Calculated properties

hexagonal La2Ba3Si3 in P63/mcm, no. 193 / r2SCAN / net spin moment 0.0 Bohr magnetons per atom
LaSeI in Pnma / PBE / volumetric mass density 6.03 g/cc / E_compound − E_competing phases 46 meV atom⁻¹ / E_coh 4.50 eV per atom
trigonal Au2Cs2Sb in P-3m1, no. 164 / HSE06 / calculated Eg^dir 2.05 eV
Cs2PtO2 in Cmcm / PBE / average volume per atom 26 Å³ per atom
monoclinic NdAsS in C2/m, no. 12 / PBE / average volume per atom 23 Å³ per atom
KFeS2 in R-3c / r2SCAN / largest site-resolved magnetic moment 3.32 Bohr magnetons / μ0M 0.00 T / energy of the lowest non-ferromagnetic order relative to the ferromagnetic state -600 meV per magnetic atom [observed: KFeS2 (C2/c): ordered moment = 2.43 μB (powder, for Fe, neutron diffraction)]
AcAuN in P21/c / r²SCAN+rVV10 / enthalpy of formation -0.9 eV per atom
Ca2MgSnS4 in P4/mmm / vdW-DF-cx / calculated bandgap energy 0.0 eV
hexagonal PtLaAs in P-6m2, no. 187 / r²SCAN+rVV10 / volumetric mass density 10.16 g/cc / E_compound − E_competing phases 8 meV atom⁻¹ / E_coh 5.93 eV per atom / electronic density of states at the Fermi level N(EF) 0.34 per eV per atom
trigonal RhLaBa in P-3m1, no. 164 / PBE / calculated bandgap energy 0.0 eV
Pb2AlBr7 in P1 / r²SCAN+rVV10 / average volume per atom 36 Å³ per atom
tetragonal CdBe2Ni2 in I4/mmm, no. 139 / r2SCAN / net spin moment 0.0 Bohr magnetons per atom
Sr2FeO3I in I4mm / r²SCAN+U+rVV10 / volumetric mass density 4.96 g/cc / E_compound − E_competing phases 51 meV atom⁻¹
cubic BiU3N in Pm-3m, no. 221 / r²SCAN+rVV10 / enthalpy of formation -0.6 eV per atom
hexagonal Al2BeO4 in P63mc, no. 186 / HSE06 / Heyd–Scuseria–Ernzerhof (HSE06) bulk modulus B 235 GPa / HSE06 shear modulus G 166 GPa / Young's modulus calculated with HSE06 402 GPa [observed: Al2BeO4 (chrysoberyl): shear modulus = 160 GPa (single crystal, 298 K, isotropic aggregate value); Al2BeO4 (chrysoberyl, Pnma): bulk modulus = 242 GPa (single crystal, isothermal, pressure derivative assumed 4, static compression); Al2BeO4 (alexandrite, Pnma): Young's modulus = 451 GPa]
LaYS3 in Cmcm / r²SCAN+rVV10 / enthalpy of formation -2.5 eV per atom